DFT results

According to TPSS, LiNbO3-type zinc metastannate has a calculated width of the largest electronic gap close to EF of 1.450 eV and a calculated electronic gap between occupied and empty levels of 1.450 eV. Measurements on it find a band gap of 3.4 eV. At the HSE03 level, an ultrathin sheet of AlN (aluminum nitride) shows a calculated width of the largest electronic gap close to EF of 3.792 eV and a calculated electronic gap between occupied and empty levels of 3.792 eV. According to HSE06, v_C^{0} (next to 4 Ge) in ordered Si0.5Ge0.5C (space group P-4m2) (32-atom cell) has a calculated width of the largest electronic gap close to EF of 1.473 eV and a calculated electronic gap between occupied and empty levels of 0.000 eV. According to r²SCAN, Hg_In in ordered In0.5Ga0.5S (space group R3m) (1 in 7) has a calculated width of the largest electronic gap close to EF of 1.076 eV and a calculated electronic gap between occupied and empty levels of 0.000 eV. At the r²SCAN0 level, a neutral H vacancy in Sc2H3P3O9 (space group P63/m) (34-atom cell) (remark: doubtful) shows a calculated width of the largest electronic gap close to EF of 4.605 eV. According to r²SCAN, Bi_Hg in copper mercury bromide Cu2HgBr4 (space group I-42m) (1 in 5) has a calculated width of the largest electronic gap close to EF of 0.460 eV and a calculated electronic gap between occupied and empty levels of 0.000 eV. At the HSE06@PBE level, ordered PbS0.5Se0.5 (space group R-3m) shows a calculated width of the largest electronic gap close to EF of 0.604 eV and a calculated electronic gap between occupied and empty levels of 0.604 eV. As measured, PbS0.5Se0.5 (alloy, Fm-3m) has a band gap of 0.33 eV (300 K). According to r²SCAN+D4, AlGa4PSb4 (space group Cm) has a calculated width of the largest electronic gap close to EF of 0.430 eV and a calculated electronic gap between occupied and empty levels of 0.430 eV.